DFT results

PET-OMat-S (machine-learned potential) run on WMoN2 (space group No. 164), uniaxial strain ∥ [0001]: +0.5% finished: V/N = 10.2 Å³ per atom
PBE+D3(BJ) run on sinoite (disilicon dinitride oxide), (100) plane strained biaxially by +1% finished: V/N = 12.0 Å³ per atom [experiment: unstrained Si2N2O (Cmc21): volume = 11.70 Å³/atom (diffraction)]